At the DFT-PBEsol level, Sb2SSe2 [Cc] shows a calculated bandgap energy of 0.6 eV. As measured, Sb2SSe2 (alloy, Pnma) has a band gap of 1.25 eV (nanostructure, optical absorption). At the DFT-HSE06 level, orthorhombic CoNiZnO<sub>4</sub> [#74] (cell parameters taken from CoPdZnO<sub>4</sub>) shows a net magnetization of 0.1 μ_B/atom.